DFT results

CdPbPAs in I212121 was studied in DFT-r2SCAN, where its formation energy equals -0.02 eV/atom.
MoTiAl2 in P4/mmm, No. 123 was studied in optB88-vdW, where its formation energy equals -0.31 eV/atom.
Al2SnSe in I-42d, No. 122 was studied in SCAN (remark: doubtful: it includes the strain energy of another functional's geometry), where its formation energy equals -0.28 eV/atom.
YCu3As2 in P-3m1 was studied in DFT-HSE06, where its formation energy equals -0.65 eV/atom.
La2InGe in P4/mmm, No. 123 was studied in WC, where its formation energy equals -0.62 eV/atom.
WIr7 in Fm-3m, No. 225 was studied in BEEF-vdW, where its formation energy equals -0.13 eV/atom.
RhCu7 in Fm-3m was studied in DFT-r2SCAN, where its formation energy equals 0.00 eV/atom.
Within DFT-r2SCAN, YAlAs2 in P3m1, No. 156 is found to have a formation energy of -0.82 eV/atom.
CrB3 in R-3m, No. 166 was studied in DFT-PBEsol, where its formation energy equals -0.30 eV/atom.
Within AM05, GeSiS4 in I-4, No. 82 (remark: doubtful: it includes the strain energy of another functional's geometry) is found to have a formation energy of -0.45 eV/atom.
Sr4Au4InAg3 in P1, No. 1 was studied in PET-OMAD-S (machine-learned potential), where its formation energy equals -0.51 eV/atom.
Within DFT-r2SCAN, AlInGa4P2Sb4 in Cm, No. 8 is found to have a formation energy of -0.23 eV/atom.
Ta2NbIr in Ama2, No. 40 was studied in r2SCAN+D3(BJ)-ATM, where its formation energy equals -0.52 eV/atom.
Within r2SCAN+D3(BJ), Cs2K2OAt2 in I4/mmm, No. 139 is found to have a formation energy of -1.57 eV/atom.
Within OFR2, Ti4N3 in I4/mmm (remark: doubtful: it includes the strain energy of another functional's geometry) is found to have a formation energy of -1.77 eV/atom.
Cu2ZnIn2Se2S3 in Cm, No. 8 was studied in SevenNet-0 (machine-learned potential), where its formation energy equals -0.52 eV/atom.
Within LAK, In3GaAs4 in R3m, No. 160 (remark: doubtful: it includes the strain energy of another functional's geometry) is found to have a formation energy of -0.43 eV/atom.
Within DFT-r2SCAN, Ba3CaS4 in Cmmm, No. 65 is found to have a formation energy of -2.40 eV/atom.
Within DFT-r2SCAN, Au3Sn in Pmmn is found to have a formation energy of -0.01 eV/atom.
TiSi4C5 in I-4m2, No. 119 was studied in DFT-r2SCAN, where its formation energy equals -0.28 eV/atom.
Hf3Ti2In in Cmmm was studied in MACE-MPA-0 (machine-learned potential), where its formation energy equals -0.06 eV/atom.
Within DFT-HSE06, PbGeS2 in R-3m, No. 166 is found to have a formation energy of -0.32 eV/atom.
Ru3Ni2Al5 in P2/m, No. 10 was studied in DFT-r2SCAN, where its formation energy equals -0.77 eV/atom.
NaSrScF6 in P312, No. 149 was studied in DFT-PBEsol, where its formation energy equals -3.69 eV/atom.
Within HSE06+D3(BJ), α-As2Te3 in C2/m (remark: doubtful: it includes the strain energy of another functional's geometry) is found to have a formation energy of 0.02 eV/atom. Experiment gives it a formation enthalpy of -38 kJ/mol.
Within DFT-r2SCAN, MoCu4 in R-3m, No. 166 is found to have a formation energy of 0.19 eV/atom.
SnGe4C in P3m1, No. 156 was studied in DFT-r2SCAN, where its formation energy equals 0.54 eV/atom.
Ti2ZnSn in I4/mmm was studied in rev-vdW-DF2, where its formation energy equals -0.31 eV/atom.
HfTiMoZn in F-43m, No. 216 was studied in r2SCAN+rVV10, where its formation energy equals -0.13 eV/atom.
InGa3Al2P6 in P3m1, No. 156 was studied in DFT-PBEsol, where its formation energy equals -0.41 eV/atom.
Ta2WCu in Fm-3m was studied in AM05, where its formation energy equals 0.13 eV/atom.
B2 PdCu was studied in DFT-HSE06, where its formation energy equals -0.22 eV/atom. When it is measured, the formation enthalpy is -0.131 eV/atom.